Na2SrGeS4 [I-42m] by BLYP+D3 → calculated band gap 2.57 eV [experiment: Na2SrGeS4 (R3c): band gap 3.8 eV (powder, optical absorption edge)]
tetragonal NbRu, uniaxial strain ∥ [110]: +2.4%, transverse dimensions constant by DFT (r2SCAN) → calculated band gap 0.00 eV
PbCdSeTe [P3m1] by hybrid DFT (HSE06) → calculated band gap 0.80 eV
BaSrHf₂O₆ [Cmmm, orthorhombic] by PBE0 → calculated band gap 5.91 eV
Sn4C3Ge [P3m1], +1.5% uniaxial strain along [0001], other dimensions held by r2SCAN+rVV10 → calculated band gap 0.00 eV
SnO$_2$ [P6$_2$22] by DFT (r2SCAN) → calculated band gap 2.42 eV [experiment: SnO2 (P42/mnm): band gap 3.5 eV (n-type electrode)]
HfGeSi$_2$O$_8$ [C2] by HSE06@PBE → calculated band gap 6.48 eV
Zn₃SSeTe [P3m1, trigonal] by DFT (PBEsol) → calculated band gap 0.33 eV
Pb$_2$HfTiO$_6$ [P4mm] by hybrid DFT (HSE06) → calculated band gap 3.00 eV
MgSnO$_2$ [Imma], under 2 GPa pressure by PBE+D3(BJ) → calculated band gap 1.34 eV
B-Nb$_2$O$_5$ by HSE06@PBE → calculated band gap 4.47 eV [experiment: Nb2O5 (amorphous): band gap 3.4 eV]
BiSbTe$_3$ [P2/m] by vdW-DF-cx → calculated band gap 0.18 eV
Cu3Au-type Pt$_3$Mn, nonmagnetic calculation by DFT (PBEsol) → calculated band gap 0.00 eV
In$_2$AlAsSb$_2$ [Imm2], (001) plane strained biaxially by -3% by DFT (PBEsol) → calculated band gap 0.00 eV
YGaO3 [R-3c] by HSE06@PBE → calculated band gap 5.27 eV
Zn$_2$In$_2$S$_5$, isolated sheet by DFT (PBE) → calculated band gap 0.00 eV
gamma-MoC [P-6m2], +0.5% uniaxial strain along [0001] by DFT (PBE) → calculated band gap 0.00 eV [experiment: unstrained MoC (NaCl type, Fm-3m): band gap 0 eV (a metal, no gap)]
Zn$_2$ZrSiO$_6$ [R3] by HSE06@PBE → calculated band gap 5.42 eV
MgZnO2 [P-4m2] by HSE06@PBE → calculated band gap 3.61 eV [experiment: Mg0.5Zn0.5O (alloy): band gap 4.5 eV (film, metastable solid solution)]
HfZrTi$_2$O$_8$ [I-4], biaxially strained by +1.5% in the (001) plane, cell otherwise fixed by GLLB-SC → calculated band gap 5.38 eV
Hf$_3$AlC [Pm-3m], same cell size and shape as Ti$_3$AlC by AM05+SOC → calculated band gap 0.00 eV
HfSn3O8 [Pmmm], +2.25% shear strain between [100] and [001] by HSE06@PBE → calculated band gap 3.04 eV
GeSSe [C2], I212121 ordered phase by hybrid DFT (HSE06) → calculated band gap 2.64 eV
Mg3Zn3SSe5 [P3m1] by hybrid DFT (HSE06) → calculated band gap 2.91 eV